First-principles data

crystal	symmetry	system	experiment	method	remark	result
MoSeS	P-6m2	+1.5% biaxial strain in the (0001) plane, other dimensions held	-	HSE06@PBE	-	computed direct band gap 1.857 eV
TiGa<sub>3</sub>	Pm-3m	-	TiGa3 (tetragonal, I4/mmm): band gap 0 eV (a metal, no gap)	DFT-PBEsol	-	computed energy band gap 0.00 eV
FePtPdNi	Pmmm	(001) biaxial strain, ε = -3.6%	-	rSCAN	-	electronic DOS in a window of about ±0.2 eV centered on the Fermi energy 0.569 states/eV per atom; Fermi-surface average of v<sub>F</sub> 4.095 10⁵ m/s; spin polarization ratio near the Fermi energy -56.95 %; largest atomic spin magnetic moment 3.542 Bohr magnetons
MgZnO2	R-3m	R-3m order with 25% unlike pairs	-	DFT-PBE	-	V/N 9.9 Å3/atom
Hf<sub>2</sub>VN<sub>3</sub>	P2/m	-	-	TPSS	-	net spin moment 0.28 Bohr magnetons per atom
PtRhAl<sub>4</sub>	P4/mmm	ε_[100] = +3%, uniaxial	-	DFT (LDA)	-	electronic DOS in a window of about ±0.2 eV centered on the Fermi energy 0.420 states/eV per atom
CaCNBi	R3m	-	-	RPBE+SOC	doubtful: it relaxed to a cell whose proportions differ from the given one's by over 8%	V/N 33.2 Å3/atom
wurtzite ZnSe	-	ε_[0001] = -0.8%, uniaxial	unstrained ZnSe (wurtzite, P63mc): band gap 2.79 eV (300 K, direct, light polarized normal to c, photoconductivity)	DFT-PBEsol	-	computed energy band gap 1.11 eV
CoTi	Pm-3m	constrained to the CoAl lattice	-	WC	doubtful	largest atomic spin magnetic moment 0.000 Bohr magnetons
high-temperature hexagonal CsCuCl3	P63/mmc	at 3 GPa	CsCuCl3 (P6122): ordered moment 0.58 μB (for Cu, at 4.2 K, by neutron diffraction, on a single crystal)	DFT-PBE	-	electronic DOS in a window of about ±0.2 eV centered on the Fermi energy 0.692 states/eV per atom; spin polarization ratio near the Fermi energy -92.04 %; largest atomic spin magnetic moment 0.522 Bohr magnetons
NbSeTe	P3m1	+2.25% biaxial strain in the (0001) plane	-	optB86b-vdW	doubtful	electronic DOS in a window of about ±0.4 eV centered on the Fermi energy 0.760 states/eV per atom
WC-type NbN	-	(11-20) biaxial strain, ε = +1.5%	unstrained NbN (WC type, P-6m2): a = 2.95 Å (Nb-rich limit of homogeneity range); unstrained NbN (phase not stated): density 8.4 g/cm³ (298 K)	DFT-PBE	-	a 2.987 Å; cell parameter along the c axis 2.924 Å; mass per unit volume 7.949 g cm⁻³; mean nearest-neighbour distance 2.247 Å; shortest center-to-vertex distance in the N coordination polyhedron 2.247 Å; longest N bond length in the first coordination shell 2.266 Å
AuSn<sub>2</sub>	Fm-3m	constrained to the AuGa<sub>2</sub> lattice	-	SevenNet-0 (machine-learned potential)	-	lowest optical-branch frequency at the BZ center (negative for an imaginary mode) 159.4 cm-1
GeScSbTe<sub>4</sub>	I-4m2	-	-	DFT-PBE	-	a 6.029 Å; cell parameter along the c axis 12.01 Å; mass per unit volume 5.704 g cm⁻³; mean nearest-neighbour distance 2.957 Å
WSnO4	Pnna	+2% biaxial strain in the (100) plane	unstrained WSnO4 (β, P213): optical gap 2.91 eV (powder, microcubes)	DFT-PBEsol	-	computed direct band gap 1.045 eV
SrO<sub>2</sub>	I4/mmm	-	highest zone-centre phonon 865 cm⁻¹ (powder, Raman)	PBE+D3(BJ)	without LO-TO splitting	maximum zone-center phonon frequency (no LO-TO splitting) 903 cm-1
Heusler LiPd<sub>2</sub>Ge	Fm-3m	-	band gap 0 eV (a metal, no gap)	rSCAN	-	computed energy band gap 0.00 eV
WMoP2Cl2	P-6m2	-	-	rev-vdW-DF2	-	V/N 17.3 Å3/atom
MoSeTe	P-6m2	(0001) biaxial strain, ε = -4.5%	-	PET-OMat-S+D3(BJ) (machine-learned potential)	-	strain-induced change in total energy 59.07 meV atom⁻¹; mean biaxial stress (tension positive) -10.49 GPa
cubic SrTiO<sub>3</sub>	Pm-3m	-	bulk modulus 174 GPa	PET-OMAD-S+D3(BJ) (machine-learned potential)	-	incompressibility 185 GPa
Ba<sub>3</sub>Au<sub>2</sub>	R-3	at a pressure of 2 GPa	-	DFT-r2SCAN	-	electronic DOS in a window of about ±0.4 eV centered on the Fermi energy 0.831 states/eV per atom
SnGeSSe	P3m1	-	-	DFT (LDA)	-	VRH shear modulus G 16.45 GPa; aggregate Young's modulus Y (VRH) 42.19 GPa; second-order elastic constant C<sub>11</sub> 59.20 GPa; second-order elastic constant C<sub>12</sub> 24.38 GPa; second-order elastic constant C<sub>13</sub> 22.03 GPa; second-order elastic constant C<sub>33</sub> 40.92 GPa
MnFe<sub>3</sub>	P4/mmm	(100) biaxial strain, ε = +1%	-	MEAM (force field)	-	strain-induced change in total energy 1.532 meV atom⁻¹; mean biaxial stress (tension positive) 2.075 GPa
CuBiO2	P4mm	-	-	PBE+D3(BJ)	-	mass per unit volume 8.948 g cm⁻³; mean nearest-neighbour distance 2.123 Å; a 4.055 Å; cell parameter along the c axis 3.437 Å; average distance from the Cu site to its 4 nearest neighbors 2.052 Å
Y3AlO6	Cm	-	-	DFT-PBE	-	electron effective mass m* 0.45 m_e
Ge4SSeTe2	Pm	-	-	AM05	-	V/N 24.2 Å3/atom
CuTa2P3F3	Cm	-	-	PBE+D3(BJ)	-	mass per unit volume 6.523 g cm⁻³; mean nearest-neighbour distance 2.156 Å; a 13.33 Å; b lattice parameter 2.736 Å; cell parameter along the c axis 8.741 Å; conventional unit-cell parameter β 113.2 deg
CsKI2	P-3m1	-	-	DFT-PBEsol	-	Debye temperature Θ<sub>D</sub> from the average sound velocity 107.2 K
Ba2Ta2O7	Imma	+1.5% biaxial strain in the (010) plane	-	HSE06@PBE	-	computed direct band gap 5.099 eV
TaSiC2	P63mc	-	-	PET-OMAD-S (machine-learned potential)	-	second-order elastic constant C<sub>44</sub> 54.77 GPa; ν<sub>VRH</sub> 0.312; longitudinal wave speed c<sub>L</sub> in a polycrystal 6.346 km/s; polycrystalline shear wave velocity 3.318 km/s; Debye temperature Θ<sub>D</sub> from the average sound velocity 479.8 K
LiAlSe2	Pna21	-	-	WC	doubtful: it includes the strain energy of another functional's geometry	formation enthalpy -1.07 eV/atom
Ga4SeS3	-	sheet, +0.8% uniaxial strain in its plane, at right angles to a shortest lattice vector	-	DFT-PBEsol	doubtful	ionization potential 6.14 eV